C₃H₄AgN₃ [No. 33] by r2SCAN+rVV10 => volume 9.8 Å3/atom; vs measured: volume 10.56 Å³/atom (293 K, diffraction)